Calculated properties

r2SCAN gives cubic WO2 (#225) (at 5 GPa) a volume of 9.8 Å³ per atom. Measurements on WO2 (P21/c) at ambient pressure find a volume of 11.09 Å³/atom (diffraction).

r2SCAN predicts that ZrTi2Ni3Si3 (P3m1) (+1.5% biaxial strain in the (0001) plane) has a lowest optical phonon at the zone centre (negative if imaginary) of 119.1 cm⁻¹.